formula	space group	system	method	remark	top zone-centre optical mode [cm⁻¹]	lab value
AgCu2SbTe4	I-42m, #121	P = 2 GPa	PET-OMat-S (machine-learned potential)	without LO-TO splitting	183	-
chalcopyrite MgSiN2	-	+4.5% strain applied along the [110] axis	DFT-r2SCAN	without LO-TO splitting	880	unstrained MgSiN2 (wurtzite-derived orthorhombic, Pna21): highest zone-centre phonon = 1026 cm⁻¹ (powder, Raman)
Ir5Ni	P4/mmm, #123	biaxially strained by -1% in the (110) plane	DFT-HSE06	without LO-TO splitting	284	-
C15 Laves phase TaV2	-	biaxially strained by -1.6% in the (111) plane	DFT-PBEsol	without LO-TO splitting	382	-
Ba4B2O6BrCl	P3m1	-	DFT-PBEsol	without LO-TO splitting	1204	-
InB4P4Sb	Imm2, #44	-	DFT-PBEsol	without LO-TO splitting	708	-
Ba2GaSi	Amm2, #38	-	DFT-PBEsol	without LO-TO splitting	270	-
Nb2Pt3	I4/mmm, #139	-	PET-OMat-S (machine-learned potential)	without LO-TO splitting	212	-
ordered ScSb0.5As0.5	R-3m, #166	-	DFT-PBEsol	without LO-TO splitting	255	-
CoAl2	Fm-3m	on the lattice of PtAl2	SevenNet-l3i5 (machine-learned potential)	without LO-TO splitting	203	-
Ca2N2F	C2/c, #15	biaxially strained by +1% in the (001) plane	DFT-PBEsol	without LO-TO splitting	1261	-
Li4OBrI	I4mm, #107	-	DFT-PBEsol	without LO-TO splitting	554	-
AuAgF6	R-3, #148	-	DFT-PBEsol	without LO-TO splitting	565	-
Sc4S	R-3m, #166	P = 1 GPa	DFT-PBEsol	without LO-TO splitting	367	-
LiGaSe2	P-4m2, #115	-	DFT-r2SCAN	without LO-TO splitting	376	-
chalcopyrite CuGaS2	I-42d, #122	-2% strain applied along the [110] axis	DFT-r2SCAN	without LO-TO splitting	366	unstrained CuGaS2 (chalcopyrite, I-42d): highest zone-centre phonon = 372 cm⁻¹ (Raman spectroscopy)